Computed values

Gd3WO6Br3 [P63/m]
functional: PBE+U
enthalpy of formation: -2.91 eV/atom

CsCl-type RuSi, +2% biaxial strain in the (001) plane
functional: DFT-PBE
crystallographic density D<sub>x</sub>: 8.234 g/cm3
mean nearest-neighbour distance: 2.568 Å
distance from silicon to the closest atom in its first coordination shell: 2.568 Å
distance from Si to its farthest first-shell neighbor: 2.568 Å
(001) out-of-plane strain: -1.021 %
experiment: unstrained RuSi (β, B2, Pm-3m): density = 8.5 g/cm³

Ga$_{2}$InAlP$_{4}$ [P3m1], P3m1 site ordering, fraction of unlike pairs = 10%
functional: HSE06@PBE
theoretical VBM–CBM gap: 1.67 eV

HfSiC<sub>2</sub> [R3m, No. 160]
functional: PET-OMat-S (machine-learned potential)
remark: doubtful: the cell is unstable against strain in DFT
bulk modulus B<sub>0</sub>: 160 GPa

Sn<sub>2</sub>K<sub>2</sub>PSb [P3m1, No. 156]
functional: PW91
remark: doubtful: the gap is so narrow that the bands may be inverted
directionally averaged hole effective mass (harmonic mean): 0.220 m_e

α-GeSe
functional: GW (G₀W₀@PBEsol)
theoretical VBM–CBM gap: 0.85 eV
experiment: band gap = 1.13 eV (single crystal, room-temperature absorption)

SnZnPbSe<sub>4</sub> [I-4, No. 82], +2% uniaxial strain along [001], other dimensions held
functional: PET-OMAD-S (machine-learned potential)
E<sub>strain</sub>: 1.197 meV per atom
axial stress under uniaxial loading (tensile positive): 0.625 GPa

cubic PbZrO3 [Pm-3m]
functional: RPBE
electron effective mass m*: 0.27 m_e